perovskite LaWN3: calculated and measured properties

Band gap. Calculations give 0.94 eV with PBEsol, 1.84 eV with DD-r²SCANH with spin-orbit coupling, 1.92 eV with HSE06+D3, 1.39 eV with r²SCAN+rVV10, 1.94 eV with GW (G0W0 from r²SCAN), 0.99 eV with PBE, 2.01 eV with QSGW with the vertex, 2.03 eV with HSE06, 1.47 eV with r²SCAN, 1.74 eV with DD-RSH-CAM with spin-orbit coupling, 1.92 eV with HSE06 with spin-orbit coupling, 1.77 eV with G0W0 with spin-orbit coupling, 2.09 eV with r²SCANh and 1.39 eV with r²SCAN+D4. Measurements give 1.2 eV (powder).

Direct gap. Calculations give 1.24 eV with PBE, 1.19 eV with PBEsol, 1.62 eV with r²SCAN+rVV10, 2.28 eV with evGW0 from r²SCAN, 2.17 eV with HSE06+D3, 2.12 eV with G0W0 from r²SCAN, 2.20 eV with QSGW with the vertex, 2.27 eV with HSE06, 2.37 eV with QSGW, 2.31 eV with r²SCANh, 1.69 eV with r²SCAN and 2.13 eV with GW (G0W0 from r²SCAN). Measurements give 2.2 eV (smallest direct gap, powder).